DFT results

* trigonal Ga₃Se₂S (P3m1, #156), at 8 GPa: HSE06+D3 computed VBM–CBM gap 1.39 eV
* La2AgAuO4 (P-1), +1% uniaxial strain along [010]: DFT (r2SCAN) computed VBM–CBM gap 2.11 eV
* tetragonal SnCuOS (P4/nmm, #129): rev-vdW-DF2 computed VBM–CBM gap 0.00 eV
* monoclinic GeCl₂Br₂ (C2/c, #15), at 1.5 GPa: HSE06+D3 computed VBM–CBM gap 4.61 eV
* orthorhombic Au₂SrGeS₄ (I222, #23): hybrid DFT (HSE06) computed VBM–CBM gap 1.45 eV
* orthorhombic Hf₂B₃C (Imm2, #44), -3% uniaxial strain along [010]: hybrid DFT (HSE06) computed VBM–CBM gap 0.00 eV
* cubic Ir₄Fe₁₁Mn (Pm3̄m, #221), +0.8% biaxial strain in the (001) plane: DFT (r2SCAN) computed VBM–CBM gap 0.00 eV
* orthorhombic HgO: ωB97X computed VBM–CBM gap 7.34 eV [experimental value: band gap 2.15 eV (300 K)]
* FeGe2 (P4/mmm), spins alternating (001) planes: MS0 computed VBM–CBM gap 0.00 eV [experimental value: FeGe2 (I4/mcm): band gap 0 eV (metallic, no gap)]
* tetragonal AlTaGe (I4mm, #107), on the lattice of WAlGe: hybrid DFT (HSE06) computed VBM–CBM gap 0.00 eV
* trigonal HgAsN (P3m1, #156): hybrid DFT (HSE06) (remark: doubtful: it relaxed to a cell whose proportions differ from the given one's by over 8%) computed VBM–CBM gap 0.00 eV
* cubic Rh₃TaB (Pm3̄m, #221): hybrid DFT (HSE06) computed VBM–CBM gap 0.00 eV
* tetragonal GeBr₄ (I4̄2m, #121), at 6 GPa: HSE06+D3 computed VBM–CBM gap 3.48 eV
* monoclinic W₆Mo₂Nb₂Ta (Cm, #8), -3% biaxial strain in the (100) plane, other dimensions held: hybrid DFT (HSE06) computed VBM–CBM gap 0.00 eV
* orthorhombic PdPt₂Fe₈Mn (Amm2, #38), +6.75% shear strain between [001] and [010]: EV93 (remark: not the ground state) computed VBM–CBM gap 0.00 eV
* α-NbO2 (I41/a): vdW-DF-C09 computed VBM–CBM gap 0.41 eV [experimental value: band gap 0.88 eV]
* Li2SnF6 (P321), +1% biaxial strain in the (10-10) plane: DFT (r2SCAN) computed VBM–CBM gap 6.43 eV
* trigonal TaHfSe₄ (P3̄m1, #164), on the lattice of TaPtSe4: HSE06+D3(BJ) computed VBM–CBM gap 0.00 eV
* monoclinic Ga₂K₂As₃ (P2₁/c, #14), +0.75% uniaxial strain along [100]: r²SCAN+SOC computed VBM–CBM gap 1.52 eV
* orthorhombic Ir₃CoLa₂B₄C₂ (C222, #21): TPSS computed VBM–CBM gap 0.00 eV
* cubic perovskite MnKCl₃, -3% biaxial strain in the (111) plane: PBEsol+SOC computed VBM–CBM gap 2.37 eV
* tetragonal La₅SbBi₄ (I4/m, #87), +2% uniaxial strain along [001]: DFT-PBEsol computed VBM–CBM gap 0.00 eV
* rhombohedral SnSc₂ZnO₆ (R3, #146): DD-r²SCANH computed VBM–CBM gap 5.66 eV
* trigonal ZnLiNaTe₂ (P3m1, #156), +3% biaxial strain in the (0001) plane, other dimensions held: ωB97X computed VBM–CBM gap 5.58 eV
* trigonal Ga₂NbZr₃C₂ (P3̄m1, #164), P-3m1 order with 17% unlike pairs: OFR2 computed VBM–CBM gap 0.00 eV
* orthorhombic PtSrAs₂ (Cmcm, #63): DFT (r2SCAN) computed VBM–CBM gap 0.00 eV
* Hf4MoWPb2 (P4/mmm), +3% biaxial strain in the (100) plane: LAK computed VBM–CBM gap 0.00 eV
* trigonal Ti₃Si₅C₈ (P3m1, #156), +1% biaxial strain in the (11-20) plane: hybrid DFT (HSE06) computed VBM–CBM gap 1.41 eV
* monoclinic Bi₂Ag₂CuFr₃ (C2/m, #12): hybrid DFT (HSE06) computed VBM–CBM gap 1.22 eV
* C2H6N10O2 (P-1): DD-r²SCANH computed VBM–CBM gap 6.47 eV
* Al2Ga3P4As (R3m): hybrid DFT (HSE06) computed VBM–CBM gap 2.13 eV
* tetragonal CuMg₄O₅ (I4/m, #87): PBEsol+DMFT computed VBM–CBM gap 4.16 eV